First-principles data

According to DFT (PBEsol), Hf1 Mo1 N4 Ti2 (space group P3m1) has a calculated band gap of 0.0 eV.
According to DFT (PBE), O5 Sn1 W1 (space group Pm) ((010) plane strained biaxially by +1.5%) has an atomic volume of 14 Å^3/atom.
At the DFT (PBEsol) level, ordered PtSi<sub>0.25</sub>Ge<sub>0.75</sub> (space group Pm) ((001) plane strained biaxially by +3%) shows an atomic volume of 16 Å^3/atom.
According to rev-vdW-DF2, PbMnTiO4 (space group I4mm) has a calculated density of 7.005 g/cm³, a mean NN distance of 2.005 angstrom, a lattice parameter along the a axis of 3.620 angstrom, a lattice parameter c of 13.53 angstrom and a mean distance between the manganese site and the 4 closest atoms of 1.849 angstrom.
At the HSE06 hybrid DFT level, Hf1 O3 Sr1 (space group R3m) (in the SrTiO<sub>3</sub> lattice) shows a calculated band gap of 5.6 eV. In the lab, unstrained Hf1 O3 Sr1 (cubic perovskite, Pm-3m) shows a band gap of 6.1 eV.
At the DFT (PBE) level, B3 ZnO shows a lattice parameter along the a axis of 4.619 angstrom, a calculated density of 5.486 g/cm³, a mean NN distance of 2.000 angstrom, a smallest first-neighbour distance of zinc of 2.000 angstrom and a maximum first-shell bond length around zinc of 2.000 angstrom. Experimentally, ZnO (F-43m) has a = 4.463 Å (zinc blende). Experimentally, ZnO (hexagonal, P63mc) has a density of 5606 kg/m³, or 5.606 g/cm³ (293 K).
According to PET-OMat-S (machine-learned potential), β-Ge<sub>3</sub>N<sub>4</sub> (space group P6<sub>3</sub>/m) (initial space group P63/m) has an energy per atom referenced to the P31c structure of 5.09 meV per atom.
According to PBE+U, Ni4 O9 Sb2 (space group P2<sub>1</sub>) has a lattice parameter along the a axis of 6.102 angstrom, a cell length b of 8.328 angstrom, a lattice parameter c of 7.928 angstrom and an angle β between the conventional lattice vectors a and c of 91.40 °.
According to DFT-LDA, Co1 Ni3 Si4 (space group R3) (ε_[0001] = +2%, uniaxial) has an atomic volume of 11 Å^3/atom.
According to r2SCAN meta-GGA, L12 FePt<sub>3</sub> (space group Pm-3m) (in the VPt<sub>3</sub> lattice) has a net spin moment of 1.2 Bohr magnetons per atom. As measured, unstrained FePt3 (disordered fcc, Fm-3m) has a saturation moment per atom of 1 μB (disordered by cold working, low temperature).
At the DFT (PBE) level, Hf3 O8 W1 (space group Cmmm) (remark: doubtful: the average over energy may be far from the value at the Fermi level itself, and can even change the other way) shows a density of states N(E) averaged over approximately E<sub>F</sub> ± 0.4 eV of 0.510 states/eV per atom.
According to DFT (PBEsol), L12-ordered CoNi<sub>3</sub> has a lattice parameter along the a axis of 3.463 angstrom, a calculated density of 9.393 g/cm³ and a mean NN distance of 2.449 angstrom.
At the HSE06@PBE level, beta-quartz SiO<sub>2</sub> ((0001) plane strained biaxially by -1%) shows a calculated direct gap E<sub>g</sub>,dir of 7.600 eV. In the lab, unstrained SiO2 (P42/mnm) shows an optical gap of 8.75 eV (single crystal, 290 K, optical absorption threshold).
According to PW91, a 2D form of ordered SnS<sub>0.5</sub>Se<sub>0.5</sub> has an electron effective mass m* of 0.19 m_0.
At the r2SCAN meta-GGA level, Cl1 In1 (space group Cmcm) shows an atomic volume of 29 Å^3/atom. When Cl1 In1 (P213) is measured, the volume is 29.56 Å³/atom (diffraction).
At the PET-OMat-S (machine-learned potential) level, SnGeN2 (space group R3m) (remark: without LO-TO splitting) shows a highest optical phonon frequency at Γ of 776 cm^-1.